DFT results

crystal & space group & case & theory & remark & calculated band gap [eV] & measured \\
\hline
monoclinic zinc metasilicate & Cm & - & revPBE+D3(BJ) & - & 0.97 & - \\
orthorhombic MoVGeSi$_{3}$ & Amm2 & - & MS2 & - & 0.00 & - \\
trigonal mercury zinc sulfide HgZnS$_{2}$ & P3m1 & +2% uniaxial strain parallel to [11$\bar{2}$0] & PBE & doubtful: the gap is so narrow that the bands may be crossed or inverted & 0.10 & - \\
tin monoxide & - & 2D sheet & PBEsol & - & 2.94 & - \\
tetragonal cesium lithium indium chloride Cs$_{2}$LiInCl$_{6}$ & P4/mmm & under biaxial strain of -1.6% in the (001) plane & HSE06@PBE & - & 2.20 & - \\
cubic magnesium cadmium oxide Mg$_{3}$CdO$_{4}$ & Pm$\bar{3}$m & under biaxial strain of -2% in the (001) plane & HSE06@PBE & - & 2.57 & - \\
orthorhombic hafnium titanium zirconium oxide HfTi$_{2}$ZrO$_{8}$ & Pmmm & - & PBEsol & - & 2.13 & - \\
cubic molybdenum scandium nitride Mo$_{3}$ScN & Pm$\bar{3}$m & 1.5 GPa & WC & - & 0.00 & - \\
InPbTe2 & P4/mmm & - & AM05 & - & 0.00 & - \\
trigonal CaGeP$_{2}$ & P3m1 & - & r²SCAN & - & 0.00 & - \\
tetragonal aluminum tantalate & P$\bar{4}$m2 & 2.5 GPa & PBEsol & - & 3.03 & - \\
trigonal GaSrGeH & P3m1 & under biaxial strain of -2% in the (10$\bar{1}$0) plane & LDA & doubtful: the gap is so narrow that the bands may be crossed or inverted & 0.14 & - \\
orthorhombic InGa$_{2}$P$_{2}$As & Imm2 & - & PBE+D3(BJ) & - & 0.78 & - \\
K2MnF4 & I4/mmm & +1.5% uniaxial strain along [110] & PBEsol & doubtful & 1.98 & - \\
monoclinic yttrium niobate & P2$_{1}$/c & - & r²SCAN & - & 2.58 & YNbO4 (monoclinic fergusonite, C2/c): band gap = 4.55 eV (powder, UV-vis diffuse reflectance) \\
monoclinic tantalum niobium tungsten oxide TaNbW$_{2}$O$_{8}$ & Pm & +1% uniaxial strain parallel to [001] & r²SCAN & - & 0.00 & - \\
β-sodium disulfide & - & 2 GPa & HSE06@PBE & - & 2.34 & - \\
cubic GeCO$_{4}$ & F$\bar{4}$3m & - & PBE0 & - & 6.21 & - \\
hexagonal barium nonahydridorhenate & P6$_{3}$/mmc & same cell size and shape as SrReH$_{9}$ & HSE06@PBE & - & 4.74 & - \\
trigonal indium aluminum phosphide In$_{2}$AlP$_{3}$ & P3m1 & - & HSE06@PBE & - & 1.97 & - \\
monoclinic GeSiN$_{2}$O & Cc & (001) biaxial strain, ε$_{∥}$ = +1.5%, ε$_{⊥}$ = 0 & HSE06@PBE & - & 5.14 & - \\
PbTi2SnO6 & P4mm & -0.75% biaxial strain in the (110) plane & HSEsol & - & 1.89 & - \\
cubic zinc fluoride & Fm$\bar{3}$m & - & GW (G0W0@PBE) & - & 5.99 & ZnF2 (P42/mnm): band gap = 7.0 eV \\
orthorhombic Ag$_{3}$Cu$_{3}$In$_{2}$ intermetallic & Pmm2 & uniaxially strained by +2% along [100], zero transverse strain & TPSS & - & 0.00 & - \\
rhombohedral LaAlO3 & R-3c & - & HSE06@PBE & - & 5.95 & band gap = 5.6 eV (single crystal, optical measurement) \\
monoclinic Ge$_{2}$SSe & P2$_{1}$/m & -0.75% uniaxial strain parallel to [010] & HSE06@PBE & - & 1.39 & unstrained Ge2SSe (alloy, Pnma): band gap = 1.38 eV (polarised absorption and photoreflectance) \\
tetragonal CSiO$_{4}$ & I4$_{1}$md & uniaxially strained by +2.4% along [110], zero transverse strain & HSE06@PBE & - & 6.74 & - \\
cubic yttrium arsenide & Fm$\bar{3}$m & same cell size and shape as YSb & r²SCAN & - & 0.00 & - \\
trigonal gallium aluminum arsenide Ga$_{2}$AlAs$_{3}$ & P3m1 & - & HSE06+D3(BJ) & - & 1.39 & - \\
CsKSnCl6 & F-43m & - & GW (G0W0@PBE) & - & 5.12 & - \\
SiGe7 & P-43m & - & AM05 & - & 0.16 & - \\
alpha-quartz SiO2 & P3221 & -1.5% biaxial strain in the (0001) plane & GLLB-SC & - & 9.85 & unstrained SiO2 (quartz, P3121): band gap = 9.0 eV (approximate) \\